Compound & Symmetry & Case & Functional & Remark & Calculated band gap [eV] & experiment \\
\hline
2D layered perovskite Cs3Sb2I9 & - & - & vdW-DF-cx & - & 1.33 & band gap 1.95 eV (layered polymorph, powder, UV-vis reflectance) \\
CsCl-type CsI & Pm-3m & geometry: r2SCAN-rVV10 & G₀W₀@PBE & - & 6.01 & optical gap 5.88 eV (9 K, three-photon spectroscopy) \\
Ca4GdO(BO3)3 & Cm & - & vdW-DF2 & - & 2.89 & - \\
BiKSe2 & R-3m & - & AM05 & - & 1.12 & optical gap 1.09 eV (at room temperature, by diffuse reflectance, on a powder) \\
rock-salt BaO & Fm-3m & on the r2SCAN structure & HSE & - & 3.33 & band gap 3.98 eV (NaCl structure, 2 K, direct, at X) \\
ZnErCsTe3 & Cmcm & geometry: r2SCAN-rVV10 & an optimally tuned hybrid & 4f levels left out & 2.64 & band gap 2.12 eV (orthorhombic, approximate) \\
ferberite (WFeO4) & P2/c & - & HSE & - & 2.39 & - \\
NaGe3P3 & Pmc21 & - & SCAN & - & 1.34 & optical gap 2.06 eV (at an unstated temperature, by diffuse reflectance) \\
KSi2P3 & C2/c & using the r²SCAN-relaxed structure & DD-RSH-CAM & - & 1.90 & - \\
Ga2Ru & Fddd & - & AM05 & - & 0.14 & band gap 0.36 eV (polycrystal, 95% dense, Arrhenius fit of resistivity above 500 K) \\
CdSb-type ZnAs & - & using the r²SCAN-relaxed structure & G₀W₀@r²SCAN & - & 0.88 & band gap 0.9 eV (diffuse reflectance) \\
VYO4 & I41/amd & using the r²SCAN-relaxed structure & HLE17 & - & 3.06 & band gap 3.8 eV (zircon, single crystal, optical absorption and reflectance) \\
B3 MgS & - & - & rVV10 & - & 3.22 & - \\
celestine (SrSO4) & Pnma & - & PBE0 & - & 8.80 & - \\
KEuSiS4 & P21 & - & HSE06+D3 & - & 1.09 & band gap 1.72 eV \\
Tl2BiP2S7 & C2/c & - & PBE0 & - & 3.65 & - \\
Y-SnCsI3 & - & - & PBE0 & - & 3.36 & - \\
skutterudite CoP3 & - & - & r²SCAN0 & - & 0.79 & band gap 0.43 eV (skutterudite, 298 K) \\
beta-Ga2O3 & - & - & HSE & - & 4.12 & band gap 4.6 eV (β) \\
A15-type V3Ge & - & - & PBE0 & - & 0.00 & band gap 0 eV (A15, a metal, no gap) \\
CdI2-type GeI2 & P-3m1 & - & r²SCAN+D3 & - & 2.22 & band gap 2.59 eV (optical measurement) \\
CoPS3 & C2/m & - & r²SCAN0 & - & 4.17 & - \\
body-centered orthorhombic BeH2 & - & - & PBE+D3 & - & 5.18 & - \\
β-MoAg2O4 & - & using the r²SCAN-relaxed structure & PBE0 & - & 4.33 & optical gap 3.38 eV (the highest of five samples, the lowest being 3.30 eV, at an unstated temperature, by diffuse reflectance, on a powder) \\